InTe, freestanding sheet, keeping the InSe lattice by PBE → lowest ω_opt(Γ) (< 0 if imaginary) 28.29 cm^-1
rhombohedral Ga2S3 (space group R-3c) by PET-OMat-S (machine-learned potential) (remark: without LO-TO splitting) → highest phonon wavenumber at q = 0 (without LO–TO splitting) 342 cm^-1; vs experiment: Ga2S3 (Cc): highest zone-centre phonon = 407 cm⁻¹ (powder, Raman scattering)
rhombohedral Co7Ti4Ge3Si3 (space group R3m) by r2SCAN → volume 12.5 Å³ per atom
BaCaF4 (space group R-3m), +2% biaxial strain in the (0001) plane by PBE → calculated E_g (direct) 6.433 eV
orthorhombic VInO3 (space group Pnma) by HSE06 → highest spin magnetic moment among all atomic sites 1.527 Bohr magnetons
TeMoO6 (space group Cmmm) by r2SCAN → ΔH_f -1.43 eV per atom
rhombohedral SnMn2CdO6 (space group R3) by MACE-MPA-0 (machine-learned potential) → bulk elastic modulus 158 GPa
Ag6MnNi2O6 (space group C2/c) by r2SCAN → highest spin magnetic moment among all atomic sites 4.420 Bohr magnetons
YCd3 (space group Fm-3m), at 3 GPa by LAK → calculated E_g 0.00 eV
orthorhombic Ag2SiO3 (space group Pmmn) by PBE+D3(BJ) (remark: doubtful) → mean density of states in a window of roughly ±0.4 eV centred on E_F 0.063 states/eV per atom
In3Al3N5P (space group P3m1), -0.75% biaxial strain in the (0001) plane by optB88-vdW → calculated E_g 0.00 eV
GeBiInSe4 (space group I-4m2) by optB88-vdW → calculated E_g 0.00 eV